[HSE] AlWS4 in C2/m: calculated minimum direct energy gap = 1.125 eV
[r²SCAN] LiCuSc2Se4 in I-42m, +1.8% shear strain between [100] and [001]: mean NN distance = 2.492 Å, shortest Cu nearest-neighbour distance = 2.444 Å, distance from copper to the furthest atom in its first coordination sphere = 2.450 Å
[PET-OMat-S (machine-learned potential)] Cu2GeSTe2 in Imm2, [001] axis strained uniaxially by +1.5% (remark: without LO-TO splitting): highest phonon wavenumber at q = 0 (without LO–TO splitting) = 269 cm-1
[optB88-vdW] Pt5Cr in P-62m (remark: not the ground state): V/N = 15.4 Å^3/atom
[HSE06+D3(BJ)] SiTe2 in P21/c: calculated minimum direct energy gap = 1.912 eV
[SevenNet-0 (machine-learned potential)] CdSe in P42/mnm: V/N = 31.3 Å^3/atom; vs measured: CdSe (P63mc): volume = 28.05 Å³/atom (diffraction)
[r²SCAN] VTi2WC4 in R3m: electronic density of states near the Fermi level (within about 0.2 eV) = 0.410 states/eV per atom
[revTPSS] SnPdSeS2 in C2/m (remark: doubtful: it includes the strain energy of another functional's geometry): E_form = -0.31 eV per atom
[MACE-MPA-0 (machine-learned potential)] NbCrBa2S4O2 in I4/mmm (remark: not the ground state): highest zone-center phonon frequency of the computed cell = 649.4 cm-1
[PET-OMat-S (machine-learned potential)] InCuAgSc in F-43m: wavenumber of the lowest-lying optical phonon at the Brillouin zone centre (negative if imaginary) = 99.09 cm-1
[r2SCANh] WMgS4 in P2/c (remark: doubtful): calculated band gap = 0.49 eV
[HSE] Ga2S2Se in Cc, biaxial ε∥ = -1%, (001) plane: distance from gallium to the furthest atom in its first coordination sphere = 2.450 Å, ε⊥ (normal to the (001) plane) = 0.371 %
[DFT-LDA] Al3CuNiRu in P4mm: E_form = -0.57 eV per atom
[PET-OMat-S+D3(BJ) (machine-learned potential)] ZnBeS2 in P-4m2: bulk modulus = 87 GPa
[HSEsol+SOC] SnCu2MgSe3Te in Cm: electron effective mass m* = 0.12 m0
[DFT-LDA] ScYSe2 in Cm: electronic density of states near the Fermi level (within about 0.4 eV) = 0.491 states/eV per atom
[r²SCAN] Ga4C3 in R-3m, in the Al4C3 lattice (remark: without LO-TO splitting): highest phonon wavenumber at q = 0 (without LO–TO splitting) = 807 cm-1
[r²SCAN] ZnAgLi2 in P4/mmm, 6 GPa (remark: without LO-TO splitting): highest phonon wavenumber at q = 0 (without LO–TO splitting) = 451 cm-1
[GGA-PBEsol] BaSBr in Immm: wavenumber of the lowest-lying optical phonon at the Brillouin zone centre (negative if imaginary) = 49.70 cm-1, ⟨ε∞⟩ = 3.694, mean phonon thermal conductivity κph at a temperature of 300 K = 2.015 W/mK, orientation-averaged phonon thermal conductivity at 300 K for isotopically pure material = 2.021 W/mK, static refractive index n(0) averaged over directions = 1.922
[TASK] CrCuO2 in Cmcm, 3 GPa: total magnetic moment per atom = 0.00 μB/atom
[GGA-PBEsol] GaMn2Re in Fm-3m: single-crystal elastic constant C44 = 138.1 GPa, Hill-averaged Poisson ratio = 0.317, isotropic aggregate VP = 5.921 km/s, polycrystalline shear wave velocity = 3.064 km/s, elastic Debye temperature θD = 444.8 K
[RPA@r2SCAN] TlTi2 in I4/mmm: E_form = -0.04 eV per atom
[HSE] Co2ZrCa in P4/mmm, in the CaZrIr2 lattice: calculated band gap = 0.00 eV
[HSE] AlGa4BN6 in R3, 8 GPa: volume strain εV = -3.344 %
[r²SCAN] Ga2NbTiAs2 in P4mm, in the TiNbSi2As2 lattice: mean NN distance = 2.546 Å, ⟨d⟩ from the Ga site to its 8 NNs = 2.619 Å
[HSE] AlFeMnMo in P4mm, biaxial ε∥ = +3.6%, (100) plane: electronic density of states near the Fermi level (within about 0.2 eV) = 0.197 states/eV per atom, mean carrier speed at the Fermi energy = 4.293 10⁵ m/s, strain energy Es = 45.44 meV atom⁻¹, avg. in-plane stress (+ = tension) = 15.34 GPa
[HSE] TiVNi2Si4 in P4/mmm: electronic density of states near the Fermi level (within about 0.2 eV) = 0.340 states/eV per atom, spin polarisation of the electronic states near the Fermi level = -4.93 %, maximum local spin moment = 1.228 μ_B
[GGA-PBEsol] AlGa2BSb4 in P-42m: shear modulus (VRH average) = 35.85 GPa, Hill Young's modulus EH = 90.00 GPa, single-crystal elastic constant C11 = 98.14 GPa, single-crystal elastic constant C12 = 44.07 GPa, single-crystal elastic constant C13 = 43.70 GPa, single-crystal elastic constant C33 = 92.13 GPa
[r²SCAN] AlGa2InSb4 in I-4, [110] axis strained uniaxially by +1%: average strain perpendicular to the loading direction = -0.244 %
[HSE] PdRbH3 in P63/mmc: E_form = -0.23 eV per atom
[WC] D022 Al3Nb: electronic density of states near the Fermi level (within about 0.2 eV) = 0.164 states/eV per atom, mean carrier speed at the Fermi energy = 2.902 10⁵ m/s
[r²SCAN] NaKCsP in P-3m1: E_form = -0.39 eV per atom